{"compound": "γ-PdCl2", "method": "r2SCAN+rVV10 and r2SCAN", "Fröhlich coupling constant α for electrons": 0.140, "electron polaron binding energy E_p [meV]": 5.0, "electron polaron mass [m_e]": 0.66, "hole Fröhlich parameter α_h": 0.203, "polaronic binding energy of a hole [meV]": 7.3, "hole-polaron mass m_pol [m_e]": 1.6}
{"compound": "tetragonal VBa3O5", "space_group": "P4/ncc, tetragonal", "method": "r2SCAN+U", "formation energy [eV atom⁻¹]": -2.94}
{"compound": "cubic Zn8TeSe7", "space_group": "F-43m, cubic", "method": "r2SCAN meta-GGA", "remark": "signs depend on the cell's orientation", "SHG coefficient d14 [pm/V]": -26.3}
{"compound": "orthorhombic Li3BS3", "space_group": "Pnma, orthorhombic", "method": "r2SCAN meta-GGA", "specific heat capacity at constant volume c_V (T = 298 K) [J/(g K)]": 1.10}
{"compound": "tetragonal HfCu4Se4", "space_group": "I-42m, tetragonal", "method": "r2SCAN meta-GGA", "square root of the c-axis mean-square displacement (MSD) of Cu at 298 K [angstrom]": 0.122, "rms vibrational amplitude of copper in a direction perpendicular to c at 298 K [angstrom]": 0.125, "square root of the c-axis mean-square displacement (MSD) of Hf at 298 K [angstrom]": 0.077, "rms vibrational amplitude of hafnium in a direction perpendicular to c at 298 K [angstrom]": 0.075, "square root of the c-axis mean-square displacement (MSD) of Se at 298 K [angstrom]": 0.100, "rms vibrational amplitude of selenium in a direction perpendicular to c at 298 K [angstrom]": 0.098}
{"compound": "hexagonal SnMn3", "measured": "bulk modulus = 64.5 GPa (hexagonal kagome, antiferromagnetic, single crystal, 300 K, resonant ultrasound spectroscopy)", "method": "r2SCAN meta-GGA", "pressure coefficient of the highest-frequency mode [cm-1/GPa]": 5.1, "mode Grüneisen parameter γ(ω_max)": 1.70, "lowest Grüneisen parameter among modes from 50 cm-1 upward": 0.8, "elastic bulk modulus [GPa]": 76}
{"compound": "SrSiS3", "space_group": "C2/m", "method": "r2SCAN meta-GGA", "remark": "has imaginary modes", "minimum phonon frequency (negative if imaginary) [cm⁻¹]": -45, "phonon cutoff frequency [cm⁻¹]": 643, "maximum ω_LO(Γ) [cm⁻¹]": 643}
{"compound": "monoclinic CsHSeO4", "space_group": "P21/c, monoclinic", "method": "r2SCAN meta-GGA", "r.m.s. amplitude of vibration of cesium parallel to the a axis at 298 K [angstrom]": 0.158, "Cs rms displacement from equilibrium along b, ⟨u_b²⟩^(1/2), at 298 K [angstrom]": 0.169, "square root of the c-axis mean-square displacement (MSD) of Cs at 298 K [angstrom]": 0.171, "r.m.s. amplitude of vibration of hydrogen parallel to the a axis at 298 K [angstrom]": 0.192, "H rms displacement from equilibrium along b, ⟨u_b²⟩^(1/2), at 298 K [angstrom]": 0.216, "square root of the c-axis mean-square displacement (MSD) of H at 298 K [angstrom]": 0.197}